DFT results

Formula  Space group  System  measured  Method  Remark  Highest optical phonon frequency at Γ [cm⁻¹]
Na2LaO6I  R-3  -1% biaxial strain in the (11-20) plane  -  r2SCAN meta-GGA  without LO-TO splitting  759
ordered CdS<sub>0.8</sub>Te<sub>0.2</sub>  I-4m2, tetragonal  -  -  r2SCAN meta-GGA  without LO-TO splitting  276
TlHCl2  R-3m  -  -  BEEF-vdW  without LO-TO splitting  753
K<sub>6</sub>Zn<sub>3</sub>O  C2/m, monoclinic  constrained to the K<sub>6</sub>Hg<sub>3</sub>O lattice  -  r2SCAN meta-GGA  without LO-TO splitting  282
HfSnSe<sub>4</sub>  C2/m, monoclinic  constrained to the HfSnS<sub>4</sub> lattice  -  rVV10  without LO-TO splitting  234
MnRh<sub>2</sub>Ga  Fm-3m, cubic  under uniaxial strain of +0.75% in the [001] direction  -  MACE-MPA-0 (machine-learned potential)  without LO-TO splitting  207
Ga<sub>3</sub>AlN<sub>2</sub>As<sub>2</sub>  P3m1, trigonal  -  -  GGA-PBEsol  without LO-TO splitting  586
SnTa<sub>2</sub>O<sub>6</sub>  C2/c, monoclinic  -  -  GGA-PBEsol  without LO-TO splitting  903
rhombohedral GeTe  -  (0001) in-plane biaxial strain of -0.5%  unstrained GeTe (rhombohedral ferroelectric, R3m): highest zone-centre phonon = 127 cm⁻¹ (Raman scattering)  r2SCAN meta-GGA  without LO-TO splitting  161
Pd<sub>4</sub>Au  Immm, orthorhombic  (010) in-plane biaxial strain of +0.5%  -  PET-OMAD-S (machine-learned potential)  without LO-TO splitting  209
rock-salt BaTe  Fm-3m, cubic  (001) in-plane biaxial strain of -1.5%  -  r2SCAN meta-GGA  without LO-TO splitting  104
Ta<sub>7</sub>Ir  I4/mmm, tetragonal  -  -  r2SCAN meta-GGA  without LO-TO splitting  193
CdZn<sub>2</sub>SSe<sub>2</sub>  Cm, monoclinic  under uniaxial strain of +1% in the [100] direction  -  GGA-PBEsol  without LO-TO splitting  297
SiC  Imm2, orthorhombic  -  SiC (3C (zinc blende), F-43m): highest zone-centre phonon = 797.5 cm⁻¹ (292 K, FTIR reflectance)  GGA-PBEsol  without LO-TO splitting  917
Sr<sub>2</sub>AuAs  R-3m, rhombohedral  -  -  r2SCAN meta-GGA  without LO-TO splitting  152
Pb5S3Se2  R-3m  -3% uniaxial strain along [0001]  -  SevenNet-l3i5 (machine-learned potential)  without LO-TO splitting  223
InTaO<sub>4</sub>  Cmmm, orthorhombic  +4.5% [010]/[100] shear strain  unstrained InTaO4 (P2/c): highest zone-centre phonon = 829 cm⁻¹ (powder, Raman scattering)  r2SCAN meta-GGA  without LO-TO splitting  810
BaSiSe<sub>3</sub>  C2/m, monoclinic  -  -  r2SCAN meta-GGA  without LO-TO splitting  469
LiYRhAs  F-43m, cubic  -  -  PET-MAD-S 1.6 (machine-learned potential)  without LO-TO splitting  314
Be<sub>2</sub>Si<sub>2</sub>P<sub>3</sub>Sb  C2, monoclinic  -  -  PET-OMat-S (machine-learned potential)  without LO-TO splitting  572
Hf<sub>2</sub>MnFeRu<sub>4</sub>  I4/mmm, tetragonal  -  -  r2SCAN meta-GGA  without LO-TO splitting  240
Co<sub>3</sub>NiAl<sub>4</sub>  Im-3m, cubic  -  -  MACE-MPA-0 (machine-learned potential)  without LO-TO splitting  356
Pd<sub>5</sub>Ga  P-62m, hexagonal  -  -  GGA-PBEsol  without LO-TO splitting  228
VZn<sub>2</sub>Al  P4/mmm, tetragonal  -  -  GGA-PBEsol  without LO-TO splitting  345
ordered Mg<sub>0.8</sub>Zn<sub>0.2</sub>O  Immm, orthorhombic  pressure: 2 GPa  -  GGA-PBEsol  without LO-TO splitting  617
ZrRuFePb  F-43m, cubic  constrained to the ZrRuFeSn lattice  -  SevenNet-0 (machine-learned potential)  without LO-TO splitting  167
TiRh2In  Fm-3m  -  -  HSE06 hybrid DFT  without LO-TO splitting  211
Cs<sub>2</sub>VI<sub>3</sub>F  Immm, orthorhombic  -  -  GGA-PBEsol  without LO-TO splitting  282
Ru<sub>2</sub>NiAl<sub>3</sub>  Cmmm, orthorhombic  -  -  GGA-PBEsol  without LO-TO splitting  403
SrAg<sub>4</sub>Sb<sub>2</sub>  R-3m, rhombohedral  under uniaxial strain of +2% in the [11-20] direction  -  PET-OMat-S (machine-learned potential)  without LO-TO splitting  131
triclinic CaGe<sub>2</sub>O<sub>5</sub>  -  (100) in-plane biaxial strain of +1%  -  rigid-ion Morse (force field)  without LO-TO splitting  936
OsO2  Pa-3  -  OsO2 (P42/mnm): highest zone-centre phonon = 725 cm⁻¹ (single crystal, 295 K, Raman)  r2SCAN meta-GGA  without LO-TO splitting  629